{"formula": "S2Se2TaW", "sg": "P-6m2", "case": "In_Ta defect, 1/4 substitution", "xc": "PBE+D3(BJ)", "near-Fermi-level density of states (DOS, window half-width ≈ 0.4 eV) [states/eV per atom]": 0.275}
{"formula": "1T-Se2Ti", "case": "2D form, layer count 4", "xc": "rSCAN", "calculated band gap Eg [eV]": 0.00, "measured": "Se2Ti (single layer, (1x1) normal phase, P-3m1): band gap = 0.1 eV (monolayer, film, 300 K, ARPES)"}
{"formula": "GeO4Si", "sg": "P-421m", "case": "(100) slab, film 4.4 angstroms in thickness", "xc": "PBEsol", "calculated direct gap Eg,dir [eV]": 3.602}
{"formula": "MgZnO2", "sg": "P4/mmm", "case": "(110) surface, 8.5 Å film", "xc": "PBE+D4", "conduction band minimum below the vacuum level [eV]": 3.19}
{"formula": "Al2CHf4N", "sg": "P-3m1", "xc": "PBEsol", "unit-cell parameter a [angstrom]": 3.209, "unit cell dimension c [angstrom]": 14.20, "D_calc [g/cm³]": 10.41, "average nearest-neighbor distance ⟨dNN⟩ [angstrom]": 2.410, "minimum interatomic distance [angstrom]": 2.229}
{"formula": "LuOs2Si2", "sg": "I4/mmm", "case": "(100) surface, 8.2 Å film", "xc": "PBEsol", "average nearest-neighbor distance ⟨dNN⟩ [angstrom]": 2.497, "slab thickness between the outermost nuclei [angstrom]": 6.366, "minimum interatomic distance [angstrom]": 2.341}
{"formula": "CaHfIrZn", "sg": "F-43m", "case": "(110) slab, film 9.4 angstroms in thickness", "xc": "PBE", "near-Fermi-level density of states (DOS, window half-width ≈ 0.2 eV) [states/eV per atom]": 0.901}
{"formula": "24R-SiC", "sg": "R3m", "case": "N substituting for C (site 7 of 8), 12.5% N", "xc": "PBEsol", "unit-cell parameter a [angstrom]": 3.079, "unit cell dimension c [angstrom]": 59.82, "⟨dNN⟩ (dopant site, 4-fold coordination) [angstrom]": 1.870, "relative change in mean atomic volume [%]": -1.153}
{"formula": "CoNiPt", "sg": "Imm2", "case": "(100) slab, film 6.6 angstroms in thickness", "xc": "EAM (force field)", "specific surface energy [J/m^2]": 2.61}
{"formula": "TiPt3Si4", "sg": "Pm", "case": "neutral Si vacancy (site 3 of 4), 32-atom cell, from the pure elements", "xc": "PBEsol", "E_form [eV]": 2.14}
{"formula": "CdMgSe2", "sg": "P63mc", "xc": "PET-OMAD-S (machine-learned potential)", "E_form [eV/atom]": -0.89}
{"formula": "In2PSb", "sg": "P3m1", "case": "(11-20) surface, 8.7 Å film", "xc": "r2SCAN", "remark": "doubtful: it includes the strain energy of another functional's geometry", "specific surface energy [J/m^2]": 0.38}
{"formula": "M'-type O4TaY", "case": "(010) slab, film 16.3 angstroms in thickness", "xc": "LDA", "remark": "doubtful: it includes the strain energy of another functional's geometry", "specific surface energy [J/m^2]": 0.97}
{"formula": "Ge4Si3Sn", "sg": "P-43m", "xc": "r2SCAN", "D_calc [g/cm³]": 4.455, "average nearest-neighbor distance ⟨dNN⟩ [angstrom]": 2.446, "unit-cell parameter a [angstrom]": 5.687, "mean Si–neighbor distance (4 nearest neighbors) [angstrom]": 2.428, "mean Sn–neighbor distance (4 nearest neighbors) [angstrom]": 2.575}
{"formula": "Se5Sn3Te", "case": "2D form", "xc": "PBEsol+D3(BJ)", "calculated band gap Eg [eV]": 0.55}
{"formula": "zinc blende CTa", "xc": "revPBE", "remark": "doubtful: it includes the strain energy of another functional's geometry", "E_form [eV/atom]": -0.15, "measured": "CTa (Fm-3m): formation enthalpy = -35 kcal/mol (298 K)"}
{"formula": "Al2CuNi", "sg": "P4/mmm", "xc": "PET-OMat-S (machine-learned potential)", "lowest zone-centre optic mode frequency (negative when imaginary) [cm-1]": 145.2}
{"formula": "tetragonal OSZr", "sg": "P4/nmm", "case": "Se_S defect, 1/8 substitution", "xc": "HSE06@PBE", "calculated largest gap near EF [eV]": 1.849, "calculated electronic gap between occupied and empty levels [eV]": 1.849}
{"formula": "GeTe", "case": "sheet", "xc": "HSE06", "calculated largest gap near EF [eV]": 1.163, "calculated electronic gap between occupied and empty levels [eV]": 1.163}
{"formula": "CoFe2Ni", "sg": "P4/mmm", "case": "neutral V_Fe defect, 32-atom supercell", "xc": "PBEsol", "near-Fermi-level density of states (DOS, window half-width ≈ 0.4 eV) [states/eV per atom]": 0.915, "spin polarisation in the vicinity of the Fermi level [%]": -60.85, "net spin magnetisation per cell [Bohr magnetons]": 59.19, "maximum site-projected spin moment [Bohr magnetons]": 2.701}
{"formula": "wurtzite ZnTe", "sg": "P63mc", "case": "(10-10) surface, 7.4 Å film", "xc": "PBEsol", "average nearest-neighbor distance ⟨dNN⟩ [angstrom]": 2.562, "slab thickness between the outermost nuclei [angstrom]": 5.425, "minimum interatomic distance [angstrom]": 2.521}
{"formula": "wurtzite SiGe", "sg": "P63mc", "case": "(10-10) surface, 6.8 Å film, hydrogen-capped", "xc": "PBEsol", "distance between the slab's top and bottom atomic planes, not counting H [angstrom]": 4.451, "minimum interatomic distance excluding H atoms [angstrom]": 2.391}
{"formula": "AlN3Sc2", "sg": "I4/mmm", "case": "(001) slab, film 13.0 angstroms in thickness", "xc": "PBEsol", "conduction band minimum below the vacuum level [eV]": 3.08}
{"formula": "HgIn2S4", "sg": "I41/amd", "xc": "PBEsol", "unit-cell parameter a [angstrom]": 7.692, "unit cell dimension c [angstrom]": 10.86}